Calculated properties

BaPd(SeO$_{3}$)$_{2}$ (space group C2/c)
functional: GW (G0W0 from r2SCAN)
calculated E$_{gap}$: 3.93 eV
lab value: band gap = 2.15 eV (powder, diffuse reflectance absorption edge)